Simulation summary

DFT (PBEsol) predicts that Pd4Se in P-421c (+1.5% uniaxial strain along [001], other dimensions held) has a density of states within about 0.2 eV of the Fermi level of 0.468 states/eV per atom, an energy relative to the unstrained cell of 1.738 meV/atom and a uniaxial stress, positive in tension of 2.831 GPa.

PBE+D3(BJ) gives Mo₂ReS₆ in P3m1, trigonal (+3% biaxial strain in the (0001) plane, other dimensions held) a density of states within about 0.2 eV of the Fermi level of 0.349 states/eV per atom, a spin polarisation near the Fermi level of 16.55 %, a largest spin moment on one atom of 0.378 μB, an energy relative to the unstrained cell of 16.70 meV/atom and a mean in-plane stress, positive in tension of 5.253 GPa.

PBE+D3(BJ) gives cupric bromide in P4/mmm, tetragonal (remark: doubtful) a density of states within about 0.2 eV of the Fermi level of 0.605 states/eV per atom.

DFT (PBEsol) predicts that ordered W₃Ga₀.₅Al₀.₅ in Pm3̄, cubic (-1.2% uniaxial strain along [110]) has a density of states within about 0.2 eV of the Fermi level of 0.392 states/eV per atom, an energy relative to the unstrained cell of 2.465 meV/atom and a uniaxial stress, positive in tension of -4.276 GPa.

DFT-LDA gives NbTi₃Si₄ in Pm, monoclinic a density of states within about 0.2 eV of the Fermi level of 0.458 states/eV per atom.

LDA (VWN) gives InAlSb2 in Cm (+1% biaxial strain in the (100) plane) a density of states within about 0.2 eV of the Fermi level of 0.450 states/eV per atom.

DFT (PBE) gives β-iron monoboride in Pnma, orthorhombic (no spin) a density of states within about 0.2 eV of the Fermi level of 1.307 states/eV per atom and an energy relative to the ferromagnetic start of 125.7 meV per Fe atom.

LAK gives trimanganese silicide in Pm3̄m, cubic (on the lattice of Ni3Si) a density of states within about 0.2 eV of the Fermi level of 0.774 states/eV per atom, a spin polarisation near the Fermi level of -45.69 % and a largest spin moment on one atom of 2.348 μB. As measured, Mn3Si (Fm-3m) has an ordered moment of 1.72 μB (for Mn, the larger of two Mn sites' moments, at a low temperature, by neutron diffraction, on a single crystal).

DFT-LDA gives HfTiPtSe₆ in P3m1, trigonal a density of states within about 0.2 eV of the Fermi level of 0.251 states/eV per atom.

DFT (PBEsol) predicts that B19 WIr in Pmma, orthorhombic has a density of states within about 0.2 eV of the Fermi level of 0.603 states/eV per atom, a mean Fermi velocity of 5.889 10⁵ m/s, a Drude plasma energy (mean over directions) of 6.685 eV and a resistivity times mean free path, ρλ (mean over directions) of 7.345 10⁻¹⁶ Ω m².

LDA (VWN) predicts that elemental silver in Im3̄m, cubic has a density of states within about 0.2 eV of the Fermi level of 0.279 states/eV per atom and a mean Fermi velocity of 13.75 10⁵ m/s.

DFT (PBEsol) predicts that Ti₂CO in R3̄m, rhombohedral (-1% biaxial strain in the (11-20) plane) has a density of states within about 0.2 eV of the Fermi level of 0.404 states/eV per atom, an energy relative to the unstrained cell of 3.247 meV/atom and a mean in-plane stress, positive in tension of -5.122 GPa.

DFT-LDA predicts that B2 PtAl (-1.5% biaxial strain in the (001) plane) has a density of states within about 0.2 eV of the Fermi level of 0.339 states/eV per atom, an energy relative to the unstrained cell of 0.171 meV/atom and a mean in-plane stress, positive in tension of 0.108 GPa.

rVV10 predicts that GeScGaS₄ in R3m, rhombohedral has a density of states within about 0.2 eV of the Fermi level of 0.206 states/eV per atom.

rev-vdW-DF2 predicts that TaW₅Mo₂ in Pm, monoclinic has a density of states within about 0.2 eV of the Fermi level of 0.449 states/eV per atom.

LAK gives Ir₄ZrGa₃ in Im3̄m, cubic (on the lattice of Ir4AlGa3) a density of states within about 0.2 eV of the Fermi level of 0.581 states/eV per atom.

revPBE gives Ca2RuNbO6 in P4/mmm (at 1.5 GPa) a density of states within about 0.2 eV of the Fermi level of 0.296 states/eV per atom and a largest spin moment on one atom of 0.000 μB.

DFT (PBEsol) predicts that FeBiBr in Pmn2₁, orthorhombic has a density of states within about 0.2 eV of the Fermi level of 0.720 states/eV per atom, a spin polarisation near the Fermi level of -48.49 % and a largest spin moment on one atom of 2.240 μB.

DFT (PBEsol) gives TiMoN₂ in P3̄m1, trigonal (+1.5% biaxial strain in the (0001) plane, other dimensions held) (remark: doubtful) a density of states within about 0.2 eV of the Fermi level of 0.295 states/eV per atom.

DFT-LDA gives TiW₃ in C2/m, monoclinic (+2% uniaxial strain along [010]) a density of states within about 0.2 eV of the Fermi level of 0.705 states/eV per atom.

DFT (PBE) predicts that ordered Si₀.₅Ge₀.₂₅Sn₀.₂₅ in Pmma, orthorhombic (+1.6% uniaxial strain along [100], other dimensions held) has a density of states within about 0.2 eV of the Fermi level of 0.082 states/eV per atom, an energy relative to the unstrained cell of 1.865 meV/atom and a uniaxial stress, positive in tension of 1.669 GPa.

DFT (PBE) gives Zr₂MoN₃ in P3̄m1, trigonal (-2.4% uniaxial strain along [0001], other dimensions held) a density of states within about 0.2 eV of the Fermi level of 0.500 states/eV per atom.

LDA (VWN) gives PtNiSTe in R3m, rhombohedral a density of states within about 0.2 eV of the Fermi level of 0.681 states/eV per atom and a mean Fermi velocity of 4.604 10⁵ m/s.

revPBE gives AuCuSn₂ in P3̄m1, trigonal (+1.6% biaxial strain in the (0001) plane) a density of states within about 0.2 eV of the Fermi level of 0.347 states/eV per atom and a mean Fermi velocity of 10.93 10⁵ m/s.